First-principles data

Compound; Space group; Case; measured; Functional; Remark; Electron affinity χ [eV]
orthorhombic germanium selenide; -; nanosheet, number of layers: 2; GeSe (Pnma): electron affinity 4.27 eV (ionisation energy less the band gap); PBE0@PBE; -; 3.0
3R-MoS2; R3m; sheet, 3 layers; MoS2 (P63/mmc): electron affinity 4 eV; rev-vdW-DF2; doubtful; 4.6
CdPbSSe; R3m; (11-20) surface plane, 6.1 Å thick film; -; PBEsol; -; 3.5
GeSc2Te4; I-4m2; (100) surface plane, 14.6 Å thick film; -; PBE; -; 4.2
ordered MgS0.5Se0.5; P3m1; (11-20) surface plane, 10.3 Å thick film; -; PBE; -; 3.3
ordered InP0.5As0.5; R3m; (11-20) surface plane, 6.3 Å thick film; -; PBEsol; -; 4.6
AlSb; F-43m; (110) surface, 8.8 Å film; electron affinity 3.65 eV (single crystal, (110) face, photoelectric threshold minus gap); HSE06@PBE; -; 3.8
PtS2 (platinum disulfide); P-3m1; nanosheet, number of layers: 3; -; HSE06; -; 4.8
BaTa2O6 (barium metatantalate); Pbam; (100) surface plane, 9.1 Å thick film; -; PBE; -; 3.0
BP (boron phosphide); R-3m; (11-20) surface plane, 8.1 Å thick film; -; HSE06; -; 4.8
ordered Hf0.5Zr0.5O2; P21; (100) surface plane, 15.1 Å thick film; -; PBEsol; -; 3.6
MgSiAs2 (magnesium silicon arsenide); -; (11-20)-oriented slab, ~10 Å thick, indexed on the ordered crystal's axes, outermost As replaced by Sb; -; PBEsol; -; 4.3
ordered InSe0.5S0.5; Pmn21; (100) surface plane, 4.1 Å thick film; -; LDA; -; 4.7
zinc-blende aluminum arsenide; F-43m; (110) surface plane, 10.1 Å thick film; AlAs (F-43m): electron affinity 3.5 eV (approximate value); vdW-DF-C09; -; 4.5
TiGeO4; Cmmm; (010) surface, 6.4 Å film; -; PBEsol; -; 6.1
HfO2; P42/nmc; (100) surface, 5.3 Å film; HfO2 (phase not stated): electron affinity 2.5 eV; HSE06@PBE; -; 1.7
SnO; Pmn21; sheet, 2 layers; SnO (P4/nmm): electron affinity 3.8 eV (printed film about 4 nm thick, UPS); PBE0@PBE; -; 2.6
SnTiS4; -; (110)-oriented slab, ~8 Å thick, indexed on the ordered crystal's axes, outermost S replaced by Se; -; LDA; -; 5.8
rock-salt gallium nitride; Fm-3m; (001) surface plane, 10.7 Å thick film; GaN (P63mc): electron affinity 4.06 eV (approximate); HSE06; -; 4.4
ordered SrHf0.5Zr0.5N2; C2/m; (010) surface plane, 5.0 Å thick film; -; PBEsol; -; 2.5
tetragonal zircon BiVO4; I41/amd; (110) surface, 5.2 Å film; -; HSE06; -; 4.1
HfSSe; P3m1; nanosheet, number of layers: 4; -; PBE+D3(BJ); -; 5.1
ordered Si0.5Ge0.5; Pmm2; (010) surface plane, 21.8 Å slab, dangling bonds saturated with H; -; HSE06@PBE; -; 3.5
layered hexagonal aluminum nitride; P63/mmc; (0001) surface plane, 6.3 Å thick film; AlN (P63mc): electron affinity 1.9 eV; LDA; -; 2.5
monoclinic copper germanium sulfide; -; (010) surface plane, 11.3 Å thick film; -; B3LYP; -; 4.3
wurtzite boron nitride; -; (10-10) surface plane, 8.8 Å thick film; BN (cubic, F-43m): electron affinity -0.3 eV; PBEsol; -; 2.7
Sc3Li2NaN3Cl3; Cm; (010) surface plane, 15.0 Å thick film; -; HSEsol; -; 1.7
MoW2S6; -; Mo_S^{×} (next to 2 Mo and 1 W) in a sheet, 27 atoms/cell; -; PBEsol0; doubtful; 4.2
corundum-type In2O3; R-3c; (10-11) surface, 9.2 Å film; In2O3 (Ia-3): electron affinity 4.5 eV; SCAN; -; 5.7
zinc-blende cadmium sulphide; -; (110) surface plane, 6.2 Å thick film; CdS (P63mc): electron affinity 4.5 eV; LDA; -; 4.5
ordered Sn0.5Ge0.5O2; I41md; (110) surface plane, 4.7 Å thick film; -; PBE+D3; -; 6.1
BiSbTe3; P21/m; sheet, 2 layers; -; PBE+D4; -; 4.3